DFT results

orthorhombic ordered PtGe0.5Si0.5 [Pmc2_1], (001) in-plane biaxial strain of -1% by PBE => volume 16 Å³/atom
Na2CoMo2O8 [P-1] by PBE+U => volume 12 Å³/atom
orthorhombic ordered Hf0.5Zr0.5O2 [Pmmn] by MACE-MPA-0 (machine-learned potential) => volume 12 Å³/atom
trigonal ordered In0.125Ga0.875Se [P3m1] by PBE+D3(BJ) => volume 25 Å³/atom
B2NAs [P-4m2], +0.5% biaxial strain in the (110) plane by r2SCAN => volume 10 Å³/atom
hexagonal GaPTa [P-62m] by PBEsol => volume 15 Å³/atom
ZrVCN [P4/mmm] by PBEsol (remark: doubtful) => volume 11 Å³/atom
monoclinic N5Ta2W3 [Cm], (010) in-plane biaxial strain of +3% by r2SCAN => volume 11 Å³/atom
TaAl2 [Fm-3m] by PET-OMat-S (machine-learned potential) => volume 21 Å³/atom
monoclinic Ni6PdPtSi8 [Pm] by MACE-MPA-0 (machine-learned potential) => volume 13 Å³/atom
monoclinic ordered Si0.5Sn0.5 [Cm], (001) in-plane biaxial strain of +0.75% by PET-OMAD-S (machine-learned potential) => volume 27 Å³/atom
trigonal CMoSiW [P3m1], (0001) in-plane biaxial strain of +1% by PET-MAD-S 1.6 (machine-learned potential) => volume 13 Å³/atom
LiAu2N [P4/mmm] by MACE-MPA-0 (machine-learned potential) => volume 18 Å³/atom
IrNiGeSi [Pmn21] by PBEsol => volume 14 Å³/atom
Pb2NbHfO6 [P4/mmm] by SevenNet-l3i5 (machine-learned potential) => volume 14 Å³/atom
θ-CuGa2 by PBEsol => volume 16 Å³/atom [experimental value: volume = 15.59 Å³/atom (diffraction)]